Simulation summary

InNi₂PdSn₂ [Imma] by HISS → atomic volume 18 A^3/atom
MoO₂ (molybdenum dioxide) [Fm3̄m] by hybrid DFT (HSE06) → atomic volume 10 A^3/atom [experimental value: MoO2 (P21/c): volume 10.83 Å³/atom (diffraction)]
Al₃LuO₆ [R3] by r2SCAN+D3(BJ)-ATM → maximum phonon frequency at Γ (simulation cell) 758.8 cm-1
CTe₂ (carbon ditelluride) [Pa3̄], under an applied pressure of 1.5 GPa by r2SCAN+D3(BJ) → lowest ω_opt(Γ) (< 0 if imaginary) 22.65 cm-1
In₃LaN₆Sc₂ [P3m1] by hybrid DFT (HSE06) → atomic volume 13 A^3/atom
Mo₂Ta₃V [P4/mmm] by DFT-PBEsol → basal-plane resistivity scaling figure of merit (ρ0λ) 5.262 10⁻¹⁶ Ω m², c-axis resistivity scaling figure of merit (ρ0λ) 7.966 10⁻¹⁶ Ω m², Poisson's ratio (Voigt–Reuss–Hill average) 0.364, longitudinal sound velocity vl (polycrystalline) 4.840 km s⁻¹, transverse wave speed cT in a polycrystalline solid 2.235 km s⁻¹, Debye characteristic temperature from elastic data 297.4 K
KSSeY [C2/m] by HISS (remark: doubtful: it includes the strain energy of another functional's geometry) → mixing enthalpy with respect to P3̄m1 KYS₂ and P3̄m1 KYSe₂ 7.188 meV atom⁻¹
AsGa₂Sb [Cm], +3% strain along [100], no Poisson relaxation by DFT (r2SCAN) (remark: without LO-TO splitting) → highest-frequency Γ mode without LO–TO splitting 244 cm-1
SrCaZnAs2 [Cmc21], +1.6% biaxial strain in the (100) plane, other dimensions held by hybrid DFT (HSE06) (remark: without LO-TO splitting) → highest-frequency Γ mode without LO–TO splitting 245 cm-1
AgCsPo [P4/nmm] by PBEsol+D3(BJ)-ATM+SOC (remark: without LO-TO splitting) → highest-frequency Γ mode without LO–TO splitting 104 cm-1
Al₅As₅GaSb [P3m1] by optB88-vdW (remark: doubtful: it includes the strain energy of another functional's geometry) → enthalpy of formation -0.5 eV atom⁻¹
AlCsSSe [Ama2], under uniaxial strain of -0.5% in the [001] direction by hybrid DFT (HSE06) → calculated smallest direct gap 3.989 eV
Co₄NiTi [F4̄3m] by r2SCAN+rVV10 (remark: doubtful) → enthalpy of formation -0.1 eV atom⁻¹
Bi₂O₆SrZr [R3̄] by DFT-PBEsol → calculated smallest direct gap 2.589 eV
MgCd3Hg2Te6 [P3m1] by DFT (r2SCAN) → enthalpy of formation -0.5 eV atom⁻¹
Ba₅PSb₃ [Cmc2₁] by DFT-PBEsol → atomic volume 38 A^3/atom